Si4C (#8)
functional: GFN1-xTB (tight binding)
volume per atom: 17 Å3/atom

Ni2H (R-3m), spins alternating (0001) planes
functional: GGA-PBE
magnetic moment per atom: 0.0 Bohr magnetons per atom

Zr4Bi5P3 (#6)
functional: revPBE
remark: doubtful: it includes the strain energy of another functional's geometry
ΔE_f: -0.4 eV atom⁻¹

NiAg (#166)
functional: GGA-PBEsol
magnetic moment per atom: 0.2 Bohr magnetons per atom

VHfS2Se2, free-standing 2D crystal
functional: GGA-PBE
E_vac − E_F: 5.6 eV

TiSi3O8 (#12), (010)-plane biaxial strain: +2.25%
functional: PBEsol+U
calculated band gap: 2.3 eV

Sn3S4Se2 (#164)
functional: DFT-LDA
electron band mass: 0.32 m0

IrPt2 (#71)
functional: r2SCAN meta-GGA
remark: doubtful: it includes the strain energy of another functional's geometry
ΔE_f: 0.1 eV atom⁻¹

Cs4MnAs2Cl12 (#166), uniaxial ε_[1-100] = +1.5%, ε_⊥ = 0
functional: GGA-PBEsol
magnetic moment per atom: 0.3 Bohr magnetons per atom

wurtzite BP (P63mc)
functional: GGA-PBEsol
volume per atom: 12 Å3/atom
expt.: BP (F-43m): volume 11.77 Å³/atom (diffraction)

Lu3PbS4 (#221), same cell size and shape as Lu3ScS4
functional: DFT-LDA
calculated band gap: 0.0 eV

phosphorus(III) iodide (PI3) (#148)
functional: r2SCAN+D3(BJ)
calculated band gap: 2.2 eV

ordered Hf0.5Zr0.5Se2 (#12), (100)-plane biaxial strain: +1.5%
functional: HSE06@PBE
remark: doubtful: the step to a band edge, which was taken from another method's bands, may not hold here
calculated smallest direct gap: 1.032 eV

CuPt-type GaAs0.5Sb0.5, (0001)-plane biaxial strain: -2.25%
functional: PET-OMat-S (machine-learned potential)
ΔE vs. the undeformed cell: 10.21 meV/atom
mean in-plane stress (negative in compression): -2.781 GPa

anatase hafnium(IV) oxide (#141)
functional: PET-OMat-S+D3(BJ) (machine-learned potential)
volume per atom: 14 Å3/atom
expt.: HfO2 (P21/c): volume 11.53 Å³/atom (diffraction)

hafnium(IV) sulfide (HfS2) (#29)
functional: DFT-LDA
total-energy difference E − E_P42/nmc: -148.8 meV/atom

Ba2TiNbO6 (#123)
functional: GGA-PBEsol
density of states N(E) averaged over approximately E_F ± 0.2 eV: 0.199 states/eV per atom

ordered Si0.5Ge0.5 (#8), uniaxial strain ∥ [100]: -3%
functional: DFT-LDA
longest Si–neighbour distance in the first coordination sphere: 2.384 Å
average transverse strain: 0.731 %

PtCd2 (Fm-3m)
functional: PET-OMat-S (machine-learned potential)
bulk modulus K: 82 GPa

SnCd2Se2Te (#156), at 4.5 GPa
functional: DFT-LDA
density of states N(E) averaged over approximately E_F ± 0.2 eV: 0.139 states/eV per atom

TiCo2Ni (P4/mmm)
functional: LAK
remark: doubtful
density of states N(E) averaged over approximately E_F ± 0.2 eV: 0.476 states/eV per atom
average v_F: 3.363 10⁵ m/s
DOS spin polarization near E_F: -84.77 %
max. atomic spin moment m_s: 1.381 μB

ordered ScGa0.5Al0.5Se3 (#8)
functional: r2SCAN meta-GGA
hole eff. mass (directional harmonic avg.): 1.277 m0

ordered CsPbCl1.5I0.5Br (#25), (001)-plane biaxial strain: -1%
functional: PET-MAD-S 1.6 (machine-learned potential)
volume per atom: 40 Å3/atom

Ge3Si3N8 (R3), on the lattice of Hf3Si3N8
functional: GGA-PBE
remark: doubtful
static dielectric constant ε_0: 16